{"compound": "niobium iron boride NbFe2B4", "space_group": "Immm", "method": "PBEsol", "density of states within about 0.2 eV of the Fermi level [states/eV per atom]": 0.613, "spin polarisation near the Fermi level [%]": -60.54, "largest spin moment on one atom [μB]": 1.001}
{"compound": "HfPd8", "space_group": "I4/mmm", "system": "+3% uniaxial strain along [001], other dimensions held", "method": "r2SCAN", "density of states within about 0.2 eV of the Fermi level [states/eV per atom]": 0.925, "energy relative to the unstrained cell [meV/atom]": 9.223, "uniaxial stress, positive in tension [GPa]": 6.034}
{"compound": "yttrium manganese gallium boride Y2Mn2Ga2B", "space_group": "C2/m", "method": "HISS", "remark": "doubtful: it relaxed to a cell whose proportions differ from the given one's by over 8%", "density of states within about 0.2 eV of the Fermi level [states/eV per atom]": 0.254}
{"compound": "Ti4AgAl5 intermetallic", "space_group": "P4/mmm", "method": "PBEsol", "density of states within about 0.2 eV of the Fermi level [states/eV per atom]": 0.746}
{"compound": "hexagonal tricobalt nitride", "system": "antiferromagnetic order between adjacent (0001) planes", "method": "LAK", "density of states within about 0.2 eV of the Fermi level [states/eV per atom]": 0.565, "largest spin moment on one atom [μB]": 1.630}
{"compound": "iron germanide Fe9Ge", "space_group": "C2/m", "system": "uniaxial [001] strain of +0.8%", "method": "r2SCAN", "density of states within about 0.2 eV of the Fermi level [states/eV per atom]": 0.391, "spin polarisation near the Fermi level [%]": -7.51, "largest spin moment on one atom [μB]": 2.587}
{"compound": "AsB3InP3", "space_group": "Cm", "system": "ε_biax = -0.5% in the (001) plane", "method": "r2SCAN", "density of states within about 0.2 eV of the Fermi level [states/eV per atom]": 0.035, "energy relative to the unstrained cell [meV/atom]": 0.593, "mean in-plane stress, positive in tension [GPa]": -1.070}
{"compound": "Au4Ga intermetallic", "space_group": "I-42m", "method": "HSE06", "density of states within about 0.2 eV of the Fermi level [states/eV per atom]": 0.333}
{"compound": "potassium magnesium cobalt hydride K2MgCoH6", "space_group": "P-3m1", "system": "pressurized to 7.5 GPa", "method": "GAM", "density of states within about 0.2 eV of the Fermi level [states/eV per atom]": 0.307}
{"compound": "TaNbCN", "space_group": "R-3m", "system": "+3.6% uniaxial strain along [0001], other dimensions held", "method": "TPSS", "density of states within about 0.2 eV of the Fermi level [states/eV per atom]": 0.286}
{"compound": "B1 cadmium oxide", "system": "ε_biax = -1% in the (001) plane", "method": "r2SCAN", "density of states within about 0.2 eV of the Fermi level [states/eV per atom]": 0.038, "energy relative to the unstrained cell [meV/atom]": 2.007, "mean in-plane stress, positive in tension [GPa]": -2.433}
{"compound": "TaW6Co intermetallic", "space_group": "P4/mmm", "system": "lattice fixed to that of TaW6Mo", "method": "optB88-vdW+SOC", "density of states within about 0.2 eV of the Fermi level [states/eV per atom]": 0.740, "largest spin moment on one atom [μB]": 1.318, "largest orbital moment on one atom, in size [μB]": 0.155}
{"compound": "Ni2Ag3 intermetallic", "space_group": "I4/mmm", "method": "AM05+SOC", "density of states within about 0.2 eV of the Fermi level [states/eV per atom]": 0.882, "largest spin moment on one atom [μB]": 0.486, "largest orbital moment on one atom, in size [μB]": 0.051}
{"compound": "Ni3Bi", "space_group": "I4/mmm", "method": "LDA", "density of states within about 0.2 eV of the Fermi level [states/eV per atom]": 0.803, "mean Fermi velocity [10⁵ m/s]": 3.696}
{"compound": "PdSn4 intermetallic", "space_group": "Ccce", "system": "ε_biax = +3% in the (001) plane", "method": "TPSS", "remark": "doubtful", "density of states within about 0.2 eV of the Fermi level [states/eV per atom]": 0.375}
{"compound": "IrSn2 intermetallic", "space_group": "C2/m", "method": "r2SCAN", "density of states within about 0.2 eV of the Fermi level [states/eV per atom]": 0.398}
{"compound": "ZnCu7 intermetallic", "space_group": "Fm-3m", "method": "OFR2", "density of states within about 0.2 eV of the Fermi level [states/eV per atom]": 0.310}
{"compound": "CdSnGe2P3As", "space_group": "P1", "method": "PBEsol", "density of states within about 0.2 eV of the Fermi level [states/eV per atom]": 0.163}
{"compound": "LuCu4", "space_group": "I4/m", "method": "r2SCAN+rVV10", "density of states within about 0.2 eV of the Fermi level [states/eV per atom]": 0.299}
{"compound": "bcc molybdenum", "method": "HSE03", "density of states within about 0.2 eV of the Fermi level [states/eV per atom]": 0.480, "mean Fermi velocity [10⁵ m/s]": 9.120}
{"compound": "Ti4IrNi3 intermetallic", "space_group": "R-3m", "system": "ε_biax = +1.6% in the (0001) plane", "method": "SOGGA", "density of states within about 0.2 eV of the Fermi level [states/eV per atom]": 1.252, "energy relative to the unstrained cell [meV/atom]": 5.290, "mean in-plane stress, positive in tension [GPa]": 4.313}
{"compound": "Se2SnTe2Zr", "space_group": "P-3m1", "system": "ε_biax = -3% in the (0001) plane", "method": "v2-sregTM", "density of states within about 0.2 eV of the Fermi level [states/eV per atom]": 0.328}
{"compound": "CaAl2 intermetallic", "space_group": "R-3m", "method": "HSE06", "density of states within about 0.2 eV of the Fermi level [states/eV per atom]": 0.279}
{"compound": "Ti2Ni2Au intermetallic", "space_group": "P4/mbm", "method": "HISS", "density of states within about 0.2 eV of the Fermi level [states/eV per atom]": 0.342}
{"compound": "manganese cobalt germanide MnCo2Ge", "space_group": "Fm-3m", "method": "TASK", "density of states within about 0.2 eV of the Fermi level [states/eV per atom]": 0.434, "mean Fermi velocity [10⁵ m/s]": 4.637, "spin polarisation near the Fermi level [%]": 8.55, "largest spin moment on one atom [μB]": 3.526, "experiment": "ordered moment 3.25 μB (for Mn, XMCD)"}
{"compound": "Ge3S2Te4", "space_group": "P3m1", "system": "pressurized to 1 GPa", "method": "vdW-DF3-opt2", "density of states within about 0.2 eV of the Fermi level [states/eV per atom]": 0.673}
{"compound": "ordered Sc2In0.5Ga0.5N", "space_group": "P-6m2", "method": "HSE06", "density of states within about 0.2 eV of the Fermi level [states/eV per atom]": 0.411}
{"compound": "Co2Ga2IrMn2Pd", "space_group": "P-4m2", "system": "ε_biax = +2.4% in the (001) plane", "method": "BEEF-vdW", "density of states within about 0.2 eV of the Fermi level [states/eV per atom]": 0.357, "spin polarisation near the Fermi level [%]": 57.64, "largest spin moment on one atom [μB]": 3.337}
{"compound": "strontium iron tantalum oxide Sr2FeTaO6", "space_group": "P4/mmm", "system": "ε_biax = +2% in the (001) plane", "method": "PBEsol", "density of states within about 0.2 eV of the Fermi level [states/eV per atom]": 0.292, "spin polarisation near the Fermi level [%]": -41.70, "largest spin moment on one atom [μB]": 3.030, "energy relative to the unstrained cell [meV/atom]": 10.28, "mean in-plane stress, positive in tension [GPa]": 6.718}
{"compound": "Ni3AgCu2Al2 intermetallic", "space_group": "Pmmm", "method": "rMGGAC", "density of states within about 0.2 eV of the Fermi level [states/eV per atom]": 0.384}
{"compound": "ordered Zr0.5Ti0.5Te2", "space_group": "P2/m", "system": "uniaxial [001] strain of -1%", "method": "HSE06+D3(BJ)", "remark": "doubtful", "density of states within about 0.2 eV of the Fermi level [states/eV per atom]": 0.199}
{"compound": "ScZr4In", "space_group": "Cmmm", "method": "HSE12s+SOC", "density of states within about 0.2 eV of the Fermi level [states/eV per atom]": 0.685}